Computed values

According to HISS, CdGa4P4Se (R3m) has an average volume per atom of 21.4 Å^3/atom. According to r2SCAN+SOC, GeLi₂Te₄Zn (No. 121) has an average volume per atom of 29.6 Å^3/atom. At the HSE06 level, Ba₂Cd₂Cu₄HgZn (No. 21) shows an average volume per atom of 23.4 Å^3/atom. According to LAK, PdSi₂ (No. 225) has an average volume per atom of 16.4 Å^3/atom. Experimentally, OsSb2 (Pnnm) has a volume of 21.26 Å³/atom (diffraction). At the SevenNet-l3i5 (machine-learned potential) level, marcasite-type OsSb₂ shows an average volume per atom of 22.0 Å^3/atom. At the PET-OMAD-S (machine-learned potential) level, AlGa₃N₄ (No. 121) shows an average volume per atom of 11.2 Å^3/atom. According to PET-OMat-S (machine-learned potential), Ba₄MgTe₅ (No. 139) has an average volume per atom of 41.7 Å^3/atom. According to SevenNet-l3i5 (machine-learned potential), Br₄InK₂Na (No. 10) has an average volume per atom of 35.7 Å^3/atom.